First-principles data

ThSe$_{2}$Cl$_{2}$ (space group C2/m) | HSE06+D3(BJ) | computed smallest direct gap: 1.921 eV | shear modulus (Hill average): 12.13 GPa | Young's modulus (Hill average): 31.26 GPa | Poisson's ratio (Hill average): 0.289
Li$_{3}$K$_{2}$I$_{5}$ (space group C2/m) | LDA | electron effective mass: 0.29 m_e
Au$_{5}$Mo (space group P2/m) | PBEsol+SOC | density of states within about 0.4 eV of the Fermi level: 0.801 states/eV per atom | largest spin moment on one atom: 1.562 μB | largest orbital moment on one atom, in size: 0.031 μB
Mg$_{2}$BaSeS$_{2}$ (space group Immm), +3% [001] uniaxial strain, lateral dimensions fixed | HSE06 | computed smallest direct gap: 2.753 eV
K2AuBr2Cl2 (space group Cmmm), -1% biaxial strain in the (001) plane | r²SCAN | lattice constant a: 9.759 Å | lattice constant b: 10.67 Å | lattice constant c: 4.189 Å | density: 3.850 g/cm³ | mean distance to the nearest neighbour: 2.699 Å | shortest distance from K to its first shell of neighbours: 3.225 Å
Na2SrBiF (space group P4/mmm) | HSE06 | computed smallest direct gap: 1.045 eV
ZnAg$_{2}$Cl$_{4}$ (space group I$\bar{4}$2m) | EV93 | electron effective mass: 0.42 m_e
Co$_{4}$TiSc (space group F$\bar{4}$3m) | PBEsol | formation energy: -0.35 eV/atom
SiO2 (space group Ibam), at 6 GPa | HSE06+D3(BJ) | computed band gap: 7.09 eV [lab value: SiO2 (quartz, P3121) at ambient pressure: band gap = 9.0 eV (approximate)]
ZnLa$_{3}$N (space group P4/mmm) | TM (remark: doubtful: it includes the strain energy of another functional's geometry) | formation energy: -0.69 eV/atom
Al$_{2}$CuLiSe$_{4}$ (space group I$\bar{4}$2m) | HSE06 | lowest optical phonon at the zone centre (negative if imaginary): 79.54 cm⁻¹
PtFeRe (space group P3m1) | r²SCAN (remark: not the ground state; doubtful; without LO-TO splitting) | highest zone-center phonon: 246 cm-1
Tl$_{2}$MoNaF$_{6}$ (space group Fm$\bar{3}$m) | LDA (VWN) | computed band gap: 0.43 eV
Ti$_{3}$HfC$_{2}$N$_{2}$ (space group P4/mmm) | r²SCAN | lattice constant a: 4.384 Å | lattice constant c: 4.349 Å | density: 7.434 g/cm³ | mean distance to the nearest neighbour: 2.174 Å
CuAlTe2 (space group Pm), at 0.5 GPa | MACE-MPA-0+D3(BJ) (machine-learned potential) | lowest optical phonon at the zone centre (negative if imaginary): 24.50 cm⁻¹
Cu$_{4}$AgNb (space group F$\bar{4}$3m) | r²SCAN | density: 9.470 g/cm³ | mean distance to the nearest neighbour: 2.555 Å | lattice constant a: 6.833 Å | mean distance from the Nb site to its 16 nearest neighbours: 2.865 Å
Mo$_{5}$NbW$_{2}$ (space group C2/m) | PBEsol (remark: without LO-TO splitting) | highest zone-center phonon: 282 cm-1
NbRu3 (space group I4/mmm), on the lattice of NbAl3 | optB88-vdW | density of states within about 0.2 eV of the Fermi level: 1.335 states/eV per atom | mean Fermi velocity: 3.674 10⁵ m/s
CdSn$_{5}$S$_{6}$ (space group C2/m), at the lattice parameters of Pb$_{5}$CdS$_{6}$ | HSE06 | computed smallest direct gap: 0.932 eV
CsAs (space group Cmcm) | r²SCAN | volume: 39.1 Å³/atom [lab value: CsAs (P-62m): volume = 37.44 Å³/atom (diffraction)]
W$_{3}$Ti (space group P4/mmm) | HISS | lowest optical phonon at the zone centre (negative if imaginary): 151.7 cm⁻¹
Zn$_{5}$CdS$_{4}$Se$_{2}$ (space group P3m1), at the lattice parameters of MgZn$_{5}$S$_{4}$Se$_{2}$ | PBEsol | computed smallest direct gap: 0.821 eV
AlGa$_{3}$P$_{3}$Sb (space group R3m) | SG4 | formation energy: -0.26 eV/atom
AgSrF$_{4}$ (space group I4/mcm) | HSEsol | computed band gap: 0.00 eV